Simulation summary

At the PET-OMat-S (machine-learned potential) level, 3R-copper(I) gallium oxide shows a cell volume per atom of 11.4 Å3/atom. Measurements on it find a volume of 11.32 Å³/atom (diffraction).
According to PBEsol, CdHgZn₂Te₂Se₂ (space group P1, triclinic) has an orientationally averaged effective hole mass (harmonic average) of 0.088 m0.
At the DD-PBE0 level, BaSrRhH₅ (space group Imm2, orthorhombic) (uniaxially strained by +1.2% along [100]) shows a theoretical band-gap energy of 0.93 eV.
According to r²SCAN, CaZnSi (space group P63/mmc) (-0.75% biaxial strain in the (0001) plane) has an out-of-plane strain normal to (0001) of 0.670 %.
According to RPA@r2SCAN, PbHSeBr (space group P6₃mc, hexagonal) has an E_f of -0.51 eV atom⁻¹.
At the r2SCAN+D3(BJ) level, TeOI₂ (space group Pmmn, orthorhombic) shows a compression modulus of 15 GPa.
At the PBEsol level, TaMn2Ga (space group P4/mmm) shows a local orbital moment on the most magnetic species of 0.036 μB, a Poisson's ratio (Voigt–Reuss–Hill average) of 0.297, a polycrystalline longitudinal sound velocity of 5.501 km s⁻¹, a S-wave velocity of the polycrystalline material of 2.954 km s⁻¹ and a θ_D from the mean sound velocity of 417.1 K.
At the r²SCAN level, Sc₂Cr₂CSi₂ (space group C2/m, monoclinic) (at a pressure of 4 GPa) shows a theoretical band-gap energy of 0.00 eV.
According to PBEsol, In₃Y₄BN₈ (space group P3m1, trigonal) (at the lattice parameters of Ga₃Y₄BN₈) has a theoretical band-gap energy of 0.49 eV.
According to PET-MAD-S 1.6 (machine-learned potential), Ti2NbCu6 (space group P6/mmm) has an E_f of -0.06 eV atom⁻¹.
At the r²SCAN level, Sr₉Cd₄Bi₉ (space group Pbam, orthorhombic) (+1% isotropic strain within the (010) plane) shows a near-Fermi-level density of states (DOS, window half-width ≈ 0.4 eV) of 0.282 states/eV per atom, a total energy per atom referenced to zero strain of 1.363 meV atom⁻¹ and a mean biaxial stress (tension positive) of 0.592 GPa.
According to MACE-MPA-0 (machine-learned potential), potarite (PdHg) (space group P4/mmm) (+3% shear strain between [100] and [001]) has a lowest optical phonon frequency at Γ (imaginary shown as negative) of 107.2 cm⁻¹.
According to MACE-MPA-0 (machine-learned potential), FePtNi₁₄ (space group Amm2, orthorhombic) (-2.25% isotropic strain within the (100) plane) has a cell volume per atom of 11.0 Å3/atom.
At the r²SCAN level, AuInSb (space group I4mm, tetragonal) shows a near-Fermi-level density of states (DOS, window half-width ≈ 0.2 eV) of 0.449 states/eV per atom and an average band velocity magnitude at E_F of 8.582 10⁵ m/s.
At the r²SCAN level, an isolated sheet of SnGeS₃ (+3% equibiaxial in-plane strain) shows a theoretical band-gap energy of 2.27 eV.
According to r²SCAN, CaCuFeGe2 (space group I-4m2) (-2.4% biaxial strain in the (001) plane) (remark: not the ground state) has a near-Fermi-level density of states (DOS, window half-width ≈ 0.2 eV) of 0.512 states/eV per atom, a spin polarization P close to the Fermi level of -31.06 % and a maximum local spin moment of 2.822 μB.